First-principles data

1. Be2CdS3 (Cc, No. 9): HSE06+BSE R(589 nm) 19.27 %, index of refraction n for 589 nm light 2.565
2. Cu4MgZr (F-43m, No. 216): PET-OMat-S (machine-learned potential) E_form -0.15 eV atom⁻¹
3. K2P2Rb2Zn (R-3m, No. 166): r2SCAN cell volume per atom 36.3 Å³/atom
4. CoGe4Ni3Ti4 (I-42m, No. 121): PET-OMat-S (machine-learned potential) Voigt–Reuss–Hill shear modulus 69.23 GPa, Hill-averaged Young's modulus 179.2 GPa, c11 277.6 GPa, c12 20.10 GPa, c13 116.9 GPa, c33 262.3 GPa
5. Ag2Ba2O2Te2Zn (I4/mmm, No. 139): PBEsol incompressibility 63 GPa
6. In2GaAlP4 (R3m), -1.6% biaxial strain in the (0001) plane: LDA computed smallest direct gap 0.889 eV
7. C5Ge4Si (Cm, No. 8), +1.5% uniaxial strain along [010]: r2SCAN lattice parameter a 16.96 angstrom, cell length b 3.194 angstrom, lattice parameter c 4.574 angstrom, density 5.268 g/cm3, mean nearest-neighbour (NN) spacing 1.847 angstrom, smallest first-neighbour distance of germanium 1.976 angstrom
8. AuCs2F6Rh (Fm-3m, No. 225), on the lattice of Cs2AgRhF6: DD-r2SCANH computed band gap Eg 3.86 eV
9. Fe3Sn2 (R-3m, No. 166), -3% biaxial strain in the (0001) plane: PBEsol cell volume per atom 14.8 Å³/atom
10. SeTe2 (P6_3mc, No. 186): HSE06+D3 cell volume per atom 30.2 Å³/atom
11. AsSb2Te (C2/m, No. 12), P2/m order with 50% unlike pairs: r2SCAN computed band gap Eg 0.00 eV
12. BrCs2N3 (P4/mbm, No. 127): SevenNet-0 (machine-learned potential) E_form -0.77 eV atom⁻¹
13. Co3Zn4 (R-3m): WC net magnetization 0.54 μB/atom
14. TiInBr6 (R-3): WC (remark: doubtful: it includes the strain energy of another functional's geometry) E_form -1.11 eV atom⁻¹
15. bilayer nickelate La3Ni2O6, at 2 GPa: r2SCAN lattice parameter a 3.918 angstrom, lattice parameter c 19.39 angstrom, density 7.032 g/cm3, mean nearest-neighbour (NN) spacing 2.152 angstrom, smallest first-neighbour distance of nickel 1.959 angstrom, maximum first-shell bond length around nickel 1.959 angstrom; vs experimental value: La3Ni2O6 (I4/mmm) at ambient pressure: a = 3.969, c = 19.315 Å (298 K, diffraction)
16. CdHgSeTe (R3m, No. 160): r2SCAN+rVV10 cell volume per atom 31.7 Å³/atom